Simulation summary

crystal & symmetry & system & experiment & method & remark & result \\
\hline
As1 In4 P3 & Cm & +1.5% (001) biaxial strain, out-of-plane dimension fixed & - & r²SCAN & - & average distance from each atom to its closest neighbor 2.590 Å; distance from indium to the closest atom in its first coordination shell 2.576 Å; maximum first-shell bond length around indium 2.659 Å \\
Co1 Fe1 O4 Zn1 & P4$_{1}$22 & - & - & r²SCAN & - & total magnetic moment per atom 0.0 μ_B/atom \\
AuCuSn2 & P-6m2 & - & - & PET-OMat-S (machine-learned potential) & - & cell volume per atom 22 Å³/atom \\
Co2 O5 Sr2 & P4/mmm & spin polarization neglected & - & HSEsol & - & calculated energy band gap 0.0 eV \\
indium phosphide & P6$_{3}$/mmc & - & - & PET-MAD-S 1.6 (machine-learned potential) & - & energy difference ΔE with respect to the zincblende phase 363.7 meV atom⁻¹ \\
Pt1 S4 Sn1 & P2/m & - & - & SevenNet-l3i5 (machine-learned potential) & doubtful: it includes the strain energy of another functional's geometry & ΔH$_{f}$ -0.3 eV per atom \\
Ge2 O6 Sn1 & C222 & - & - & PBE & - & electron band mass 0.38 m_0 \\
Fe2 Ta1 & Fd-3m & - & - & EAM (force field) & - & cell volume per atom 13 Å³/atom \\
PbSi3C3Sn & R3m & - & - & r²SCAN & doubtful: it includes the strain energy of another functional's geometry & ΔH$_{f}$ 0.0 eV per atom \\
lead selenide & - & sheet, uniaxial strain of -1% in the sheet plane, transverse to the shortest primitive vector & - & PBEsol & - & ionization potential (IP) 4.3 eV \\
Ag2 As2 Ce1 & P-3m1 & (10-10) plane strained biaxially by -1% & - & PET-OMat-S+D3(BJ) (machine-learned potential) & - & lowest Γ-point phonon frequency excluding acoustic modes (imaginary reported as negative) 79.48 cm-1 \\
MgZnO2 & R-3m & +2.4% biaxial strain in the (0001) plane, other dimensions held & - & rigid-ion Morse (force field) & without LO-TO splitting & highest Γ-point phonon frequency 666 cm-1 \\
wurtzite CuI & P63mc & +0.8% uniaxial strain along [0001] & unstrained CuI (P63mc): volume = 28.51 Å³/atom (diffraction) & MACE-MPA-0+D3(BJ) (machine-learned potential) & - & cell volume per atom 27 Å³/atom \\
Au1 Co1 Sn2 & P3m1 & (0001) plane strained biaxially by +0.5% & - & r²SCAN & - & a-axis lattice constant 4.129 Å; c-axis lattice parameter 15.86 Å; crystal density 10.49 g cm⁻³; average distance from each atom to its closest neighbor 2.596 Å; distance from cobalt to the closest atom in its first coordination shell 2.383 Å; maximum first-shell bond length around cobalt 2.672 Å \\
Al1 Ga1 O6 Sc2 & R3 & - & - & SevenNet-0 (machine-learned potential) & - & lowest Γ-point phonon frequency excluding acoustic modes (imaginary reported as negative) 187.1 cm-1 \\
Ge1 Hf1 N8 Si2 Sn2 & Cm & under uniaxial strain of +0.8% in the [001] direction & - & SevenNet-0+D3(BJ) (machine-learned potential) & - & strain energy per atom 0.605 meV atom⁻¹; uniaxial stress (tension positive) 2.187 GPa \\